First-principles data

GGA-PBEsol run on C2 Hf1 Nb1 in R-3m finished: DOS within ~0.2 eV of EF = 0.316 states/eV per atom, mean Fermi speed = 6.405 10⁵ m/s
MACE-MPA-0 (machine-learned potential) run on La2 O6 Pt1 Si1 in R-3 finished: frequency of the lowest Γ-point optical mode (negative values denote imaginary frequencies) = -76.66 cm^-1
r²SCAN run on ordered In0.25Sc0.25Al0.5N in P3m1, +2% (10-10) biaxial strain finished: orientationally averaged effective hole mass (harmonic average) = 0.796 m0, strain-induced change in total energy = 9.418 meV/atom, mean in-plane stress (negative in compression) = 5.885 GPa
SevenNet-0 (machine-learned potential) run on ordered GeHf0.5Ti0.5O3 in Pmm2 finished: frequency of the lowest Γ-point optical mode (negative values denote imaginary frequencies) = -175.3 cm^-1
GGA-PBE run on ordered MgS0.5Se0.25Te0.25 in P2/m finished: volume per atom = 21.2 Å³/atom
PBE0@PBE run on La1 Lu1 O3 in P3m1 finished: computed Eg^dir = 6.798 eV [measured: La1 Lu1 O3 (Pnma): optical gap = 5.6 eV (at an unstated temperature, on a single crystal)]
GGA-PBE run on Ba3 Bi2 O6 in I4/mmm finished: conduction-band effective mass = 0.61 m0
r²SCAN run on Pt1 Si1 Ti1 in F-43m, -1.6% (001) biaxial strain finished: computed Eg^dir = 1.944 eV
GGA-PBE run on ordered Sn0.5Si0.25Ge0.25O2 in Immm, +2% (001) biaxial strain finished: frequency of the lowest Γ-point optical mode (negative values denote imaginary frequencies) = 105.7 cm^-1
GGA-PBEsol run on ordered InP0.5Sb0.5 in R3m, under +4.5% shear between [1-100] and [11-20] finished: average distance from each atom to its closest neighbor = 2.632 Å, minimum first-shell distance around P = 2.538 Å, d_max from P to its first coordination shell = 2.658 Å
GGA-PBE run on hexagonal CrTe (remark: not the ground state) finished: unit cell dimension a = 4.147 Å, c = 6.002 Å, crystal density = 6.673 g/cm^3, average distance from each atom to its closest neighbor = 2.825 Å, minimum first-shell distance around Cr = 2.825 Å, d_max from Cr to its first coordination shell = 3.001 Å [measured: a = 3.981 Å]
GFN1-xTB (tight binding) run on B20 CoSi, under uniaxial strain of +2% in the [001] direction, other dimensions fixed (remark: without LO-TO splitting) finished: maximum zone-center phonon frequency (no LO-TO splitting) = 397 cm^-1 [measured: unstrained CoSi (P213): highest zone-centre phonon = 420 cm⁻¹ (single crystal, infrared reflectivity)]
DFT-LDA run on S2 V1 in P6_3/mmc (remark: doubtful) finished: volume per atom = 15.4 Å³/atom
GGA-PBE run on ordered Ge0.625Si0.375 in P3m1 finished: computed electronic band gap = 0.44 eV
PET-OMat-S (machine-learned potential) run on Bi1 Na2 Sb1 Y1 in P4/nmm finished: frequency of the lowest Γ-point optical mode (negative values denote imaginary frequencies) = -45.40 cm^-1
GFN1-xTB (tight binding) run on rock-salt PbTe in Fm-3m, -1.5% uniaxial strain along [111] finished: volume per atom = 30.1 Å³/atom [measured: unstrained PbTe (Fm-3m): volume = 33.61 Å³/atom (298 K, diffraction)]
r²SCAN run on CoNi2 in P-3m1 finished: DOS within ~0.2 eV of EF = 1.011 states/eV per atom, mean Fermi speed = 3.579 10⁵ m/s, spin polarization near the Fermi level = -72.90 %, maximum local spin moment = 1.914 μ_B
rev-vdW-DF2 run on AlBN2 in P3m1, at 2 GPa finished: volume per atom = 7.8 Å³/atom
GGA-PBE run on Ni1 Si4 Ti1 in R-3m finished: volume per atom = 14.8 Å³/atom
GGA-PBEsol run on Hf1 Se4 Si1 in Cmmm (remark: doubtful: it includes the strain energy of another functional's geometry) finished: ΔHf = -0.63 eV atom⁻¹
MACE-MPA-0 (machine-learned potential) run on ordered Ta0.6Nb0.4C in Cm finished: incompressibility = 312 GPa
PBE+D3(BJ) run on As1 I1 Mo1 in Pnma, at p = 4 GPa finished: DOS within ~0.4 eV of EF = 0.549 states/eV per atom
GGA-PBE run on C1 N2 Te1 Zn6 in Pmn2_1, +3.6% (100) biaxial strain finished: strain-induced change in total energy = 9.133 meV/atom, mean in-plane stress (negative in compression) = 2.141 GPa
GGA-PBE run on BaZrTe6 in Amm2, +3% biaxial strain in the (001) plane, other dimensions held finished: computed electronic band gap = 0.00 eV